* orthorhombic ordered AlAs0.6Sb0.4 (space group Imm2), on the lattice of Ga5As3Sb2: DFT (PBE) harmonic average of the effective mass of holes over crystal directions 0.314 mₑ
* monoclinic Ga4B3P7 (space group Cm), +1.5% uniaxial strain along [001]: DFT (PBE) harmonic average of the effective mass of holes over crystal directions 0.273 mₑ, strain energy per atom 2.465 meV/atom, axial stress under uniaxial loading (tensile positive) 3.224 GPa
* Sc2Ge2Te5 (space group P-3m1): DFT-LDA harmonic average of the effective mass of holes over crystal directions 0.651 mₑ
* hexagonal Sn3Zn2O8 (space group P6_3mc), -3% biaxial strain in the (0001) plane: DFT (PBEsol) (remark: doubtful) harmonic average of the effective mass of holes over crystal directions 3.324 mₑ
* monoclinic ordered Ga0.875Al0.125P0.375As0.625 (space group Pm), +2% biaxial strain in the (001) plane: DFT (PBEsol) harmonic average of the effective mass of holes over crystal directions 0.129 mₑ, strain energy per atom 8.614 meV/atom, mean in-plane stress σ_∥ (positive = tensile) 3.192 GPa
* SnHfSeS3, sheet, +1.6% uniaxial strain in its plane, at right angles to a shortest lattice vector: revPBE (remark: doubtful) harmonic average of the effective mass of holes over crystal directions 0.334 mₑ
* monoclinic TaSbO5 (space group P2/m): PBEsol+U (remark: doubtful: the gap is so narrow that the bands may be inverted) harmonic average of the effective mass of holes over crystal directions 1.671 mₑ
* rhombohedral Zr3La4O12 (space group R-3), -0.8% biaxial strain in the (10-10) plane: DFT (PBE) harmonic average of the effective mass of holes over crystal directions 1.170 mₑ, strain energy per atom 1.409 meV/atom, mean in-plane stress σ_∥ (positive = tensile) -1.823 GPa
* BaSrTi2O6 (space group I4mm): DFT (PBE) (remark: doubtful) harmonic average of the effective mass of holes over crystal directions 1.261 mₑ
* YIn2N3 (space group Immm): DFT (PBEsol) harmonic average of the effective mass of holes over crystal directions 0.447 mₑ, Hill shear modulus 96.10 GPa, aggregate Young's modulus Y (VRH) 243.0 GPa, VRH Poisson's ratio 0.264, longitudinal sound velocity v_l (polycrystalline) 6.290 km s⁻¹
* KAlGeO4 (space group P31c), on the lattice of KAlSiO4: rSCAN (remark: doubtful) harmonic average of the effective mass of holes over crystal directions 2.224 mₑ
* ZnCdIn4Se8 (space group C2), -1% uniaxial strain along [001]: r2SCAN meta-GGA harmonic average of the effective mass of holes over crystal directions 0.327 mₑ, strain energy per atom 0.489 meV/atom, axial stress under uniaxial loading (tensile positive) -0.497 GPa
* PtBrCl (space group Cc): rev-vdW-DF2 (remark: doubtful) harmonic average of the effective mass of holes over crystal directions 1.737 mₑ
* CdTeMoO6, sheet, +1.5% biaxial strain in its plane: DFT-LDA (remark: doubtful) harmonic average of the effective mass of holes over crystal directions 2.254 mₑ, strain energy per atom 3.143 meV/atom
* rhombohedral CrBr3, -1.5% biaxial strain in the (0001) plane: rev-vdW-DF2 harmonic average of the effective mass of holes over crystal directions 2.838 mₑ, max. atomic spin moment m_s 2.893 μB, strain energy per atom 2.966 meV/atom, mean in-plane stress σ_∥ (positive = tensile) -1.168 GPa [lab value: unstrained CrBr3 (rhombohedral BiI3 type, R-3): ordered moment 2.83 μB (for Cr, polarized neutron diffraction)]
* Mg3Zn3S5Se (space group P3m1), -0.75% uniaxial strain along [11-20]: LAK harmonic average of the effective mass of holes over crystal directions 0.547 mₑ
* monoclinic Al4Ga2As3Sb3 (space group Cm), +1.5% biaxial strain in the (100) plane: DFT (PBEsol) harmonic average of the effective mass of holes over crystal directions 0.126 mₑ, strain energy per atom 3.186 meV/atom, mean in-plane stress σ_∥ (positive = tensile) 1.323 GPa
* monoclinic ordered W0.5Mo0.5O3 (space group Pm), +2% biaxial strain in the (001) plane, other dimensions held: rev-vdW-DF2 (remark: doubtful) harmonic average of the effective mass of holes over crystal directions 1.907 mₑ
* BaCl2 (space group Pnma), -2.25% biaxial strain in the (100) plane: DFT-LDA harmonic average of the effective mass of holes over crystal directions 1.149 mₑ
* triclinic MgH4As2O8 (space group P-1): DFT (PBE) (remark: doubtful) harmonic average of the effective mass of holes over crystal directions 4.243 mₑ
* monoclinic Zn6CdO7 (space group C2/m): DFT-LDA (remark: doubtful) harmonic average of the effective mass of holes over crystal directions 0.742 mₑ
* SnSi5C6 (space group Cm), -3% biaxial strain in the (001) plane, other dimensions held: DFT (PBE) harmonic average of the effective mass of holes over crystal directions 0.506 mₑ, strain energy per atom 36.02 meV/atom, mean in-plane stress σ_∥ (positive = tensile) -18.09 GPa
* B2NP (space group Ima2): DFT (PBEsol) (remark: doubtful: the gap is so narrow that the bands may be inverted) harmonic average of the effective mass of holes over crystal directions 0.302 mₑ
* monoclinic Bi7Cs3Se12 (space group Cm): DFT (PBE) harmonic average of the effective mass of holes over crystal directions 0.302 mₑ